Within DFT-PBEsol, ZrTaTi2Ge2 (P4mm) is found to have an average volume per atom of 16.7 Å^3/atom.
Within HISS, TiReSeTe3 (P3m1, #156) (remark: doubtful) is found to have a net spin moment of 0.01 μB per atom.
Within DFT-HSE06, Pd3Cd (Pm-3m) is found to have an average volume per atom of 16.0 Å^3/atom.
Within DFT-r2SCAN, kesterite-type copper zinc germanium sulfide (ε_biax = +3% in the (100) plane) is found to have a calculated band gap Eg of 0.88 eV. Experimentally, unstrained Cu2ZnGeS4 (I-4) has a band gap of 2.25 eV (single crystal, spectroscopic ellipsometry at room temperature).
Within PET-OMAD-S (machine-learned potential), ZrTa2C2 (Immm, #71) is found to have an average volume per atom of 13.6 Å^3/atom.
Within DFT-r2SCAN, ordered In0.5Al0.5P (R3m, #160) ((11-20) in-plane biaxial strain of +3%, no out-of-plane cell relaxation) is found to have a total energy per atom referenced to zero strain of 23.06 meV per atom and a ⟨σ∥⟩ (tension positive) of 5.012 GPa.
In2GaAlP3Sb (Cm, #8) ((001) in-plane biaxial strain of +2%, no out-of-plane cell relaxation) was studied in optB88-vdW (remark: doubtful: the gap is so narrow that the bands may be crossed or inverted), where its calculated direct band gap equals 0.033 eV.
Ba2N (dibarium nitride) (P4/nmm, #129) (at the lattice parameters of Ba2O) was studied in DFT-r2SCAN, where its lowest optical-branch frequency at the BZ center (negative for an imaginary mode) equals 16.97 cm^-1.
CuGa3Sb2Te2 (P-4m2) was studied in DFT-r2SCAN, where its density ρ equals 5.696 g/cm3, its mean distance to the closest neighbouring atom equals 2.615 Å, its a-axis length equals 4.308 Å, its lattice parameter c equals 12.12 Å and its average Sb-site bond length (4 nearest neighbors) equals 2.644 Å.
Within DFT-r2SCAN, Zn3HgS3Se (Amm2) is found to have a calculated band gap Eg of 1.38 eV.
Within SevenNet-0 (machine-learned potential), KAlS2 (Ama2) is found to have an E_f of -1.28 eV/atom.
Within DFT-PBEsol, Ag4S3O3 (P1, #1) (ε_biax = +1% in the (100) plane) is found to have an average volume per atom of 16.2 Å^3/atom.
Ba2HfZrO6 (Fm-3m, #225) (ε_biax = -3% in the (001) plane) was studied in DFT-PBEsol, where its calculated band gap Eg equals 3.28 eV.
cubic perovskite CaNbO3 was studied in DFT-r2SCAN, where its calculated band gap Eg equals 0.00 eV.
Sc2PbSnO6 (R3, #146) (ε_biax = +1% in the (0001) plane) was studied in DFT-r2SCAN, where its total energy per atom referenced to zero strain equals 2.487 meV per atom and its ⟨σ∥⟩ (tension positive) equals 3.042 GPa.
Within PET-OMat-S (machine-learned potential), Ga3Al2BP6 (P3m1, #156) is found to have a C44 of 45.76 GPa, a ν (Hill average) of 0.250, a theoretical Vickers hardness (Hv, empirical model) of 7.687 GPa, a longitudinal wave velocity of the polycrystalline aggregate of 6.813 km/s, a transverse wave speed cT in a polycrystalline solid of 3.932 km/s and an elastic-constant Debye temperature TD of 484.3 K.
Within rSCAN, InGa2Al3As4Sb2 (Cm, #8) (remark: doubtful: it includes the strain energy of another functional's geometry) is found to have an E_f of -0.40 eV/atom.
Within vdW-DF2, MgZn2HgTe4 (Pm, #6) is found to have an effective mass of electrons of 0.06 m0.
Within DFT-r2SCAN, Ta3Se (Pm-3n, #223) (remark: without LO-TO splitting) is found to have a highest Γ-point phonon frequency of 243 cm^-1.
Within vdW-DF-cx, HRhS2 (Pmn21) is found to have an average volume per atom of 15.6 Å^3/atom.
Y2SiS (I41/amd) was studied in DFT-PBEsol, where its E_f equals -1.50 eV/atom.
Heusler LiRh2Si was studied in AM05 (remark: without LO-TO splitting), where its highest Γ-point phonon frequency equals 511 cm^-1.
Within DFT-r2SCAN, CaMgAgEu (F-43m, #216) (remark: not the ground state) is found to have an elastic-constant Debye temperature TD of 182.9 K.
Within DFT-PBEsol, TaW3Rh2 (Cmmm) is found to have an E_f of -0.12 eV/atom.